1. HfSrO3 (P63/mmc, no. 194), constrained to the SrTiO3 lattice: RPBE calculated minimum direct energy gap 3.438 eV [experiment: HfSrO3 (Pnma): band gap 6.1 eV (film, spectroscopic ellipsometry)]
2. NbTaO5 (I4mm, no. 107): DFT-PBEsol ΔE_f -2.65 eV/atom
3. CaReSbBi (I4/mmm, no. 139): DFT-PBEsol density of electronic states g(E) within roughly 0.2 eV on either side of the Fermi level 0.706 states/eV per atom
4. AlGaMn2 (Pmmm, no. 47), spin-restricted: RPBE density of electronic states g(E) within roughly 0.4 eV on either side of the Fermi level 1.846 states/eV per atom, E − E_FM (FM-initialized reference) 563.0 meV per Mn atom
5. W2S3Se (P3m1, no. 156), constrained to the Ge2S3Se lattice: rSCAN calculated VBM–CBM gap 0.00 eV
6. BiSb5Te9, nanosheet, uniaxially strained in-plane by -1%, normal to a shortest lattice vector: DFT-PBE a 4.339 Å, lattice constant b 22.32 Å, avg. NN distance r_NN 3.046 Å, separation of the outermost nuclei along the surface normal 7.523 Å, smallest first-neighbour distance of antimony 2.987 Å, first-shell Sb bond distance (max.) 3.227 Å
7. body-centered cubic Au: EAM (force field) elastic tensor component C11 148.7 GPa, elastic tensor component C12 156.6 GPa, elastic tensor component C44 53.32 GPa
8. Na5Mn7O16 (P2/m): PBE+U a 6.214 Å, lattice constant b 5.966 Å, length of lattice vector c 8.840 Å, conventional-cell β 92.30 degrees
9. Ni2LiNaO4 (C2/m, no. 12): PET-OMat-S (machine-learned potential) lowest optical-branch frequency at the BZ center (negative for an imaginary mode) 122.2 1/cm
10. SnSi4C5 (R3m, no. 160): PET-OMAD-S+D3(BJ) (machine-learned potential) ΔE_f 0.00 eV/atom
11. ZnSe (P4/nmm, no. 129): PBE+D3(BJ) calculated minimum direct energy gap 1.535 eV [experiment: ZnSe (cubic, F-43m): band gap 2.8 eV]
12. LaIrGe3 (I4mm), at 4 GPa: DFT-PBE mean atomic volume 19.6 Å³/atom
13. beta-MoGe2 (I4/mmm): DFT-PBE (remark: without LO-TO splitting) highest Γ-point phonon frequency 257 1/cm
14. Hf3S4Se2, sheet: DFT-PBEsol (remark: doubtful) m_e* 0.40 m₀
15. AlY3N4 (R-3m, no. 166): B3LYP+D3(BJ)-ATM calculated VBM–CBM gap 1.83 eV
16. VTiC2 (R-3m, no. 166), constrained to the TiTaC2 lattice: DFT-PBE avg. NN distance r_NN 2.199 Å, mean bond length between the V site and its 6 nearest neighbours 2.181 Å
17. Co4MoNb (F-43m, no. 216), uniaxial strain ε = +1% along [111]: PW91 calculated VBM–CBM gap 0.00 eV
18. SiSn (P63/mmc, no. 194): DFT (LDA) density of electronic states g(E) within roughly 0.2 eV on either side of the Fermi level 0.523 states/eV per atom, Fermi-surface average of v_F 9.484 10⁵ m/s
19. MgSiO3 (C2/m, no. 12), (001)-plane biaxial strain: -1%: DFT (LDA) (remark: doubtful) harmonic mean of the directional hole effective masses 8.096 m₀
20. 2H-WSe2 (P63/mmc): optB88-vdW mean atomic volume 21.3 Å³/atom [experiment: volume 20.26 Å³/atom (diffraction)]
21. WSnSeTe3 (P3m1, no. 156), at 1 GPa: DFT (r2SCAN) density of electronic states g(E) within roughly 0.2 eV on either side of the Fermi level 0.380 states/eV per atom
22. GeSi2O6 (C222, no. 21), (001)-plane biaxial strain: +1%: DFT (LDA) first-shell O bond distance (max.) 1.722 Å, relative change in the (001) interplanar spacing -1.268 %
23. AgNi (R-3m, no. 166), uniaxial strain ε = +0.5% along [0001]: EAM (force field) lowest optical-branch frequency at the BZ center (negative for an imaginary mode) 92.09 1/cm
24. MgGeN2 (R-3m, no. 166), biaxially strained by +2% in the (0001) plane, cell otherwise fixed: DFT-PBEsol static dielectric constant ε_0 26.3